Computed values

Within r2SCAN meta-GGA, tetragonal CeRu2As2 (I4/mmm) (biaxially strained by +1% in the (001) plane) is found to have a net spin moment of 0.12 Bohr magnetons per atom. When unstrained CeRu2As2 (I4/mmm) is measured, the saturation moment per atom is 0.234 μB (powder, in a saturating field, along c, 2 K, high-field magnetisation along the easy axis).
Within DFT-LDA, LaIrSbO6 (P312) (-4.5% biaxial strain in the (0001) plane, other dimensions held) is found to have a net spin moment of 0.09 Bohr magnetons per atom.
Within r2SCAN meta-GGA, tetragonal YFe2Ge2 (I4/mmm) (biaxially strained by +2.25% in the (001) plane) (remark: doubtful: it relaxed to a cell whose proportions differ from the given one's by over 8%) is found to have a net spin moment of 1.06 Bohr magnetons per atom.
Within r2SCAN meta-GGA, NaSmSe2 (R-3m) is found to have a net spin moment of 1.25 Bohr magnetons per atom.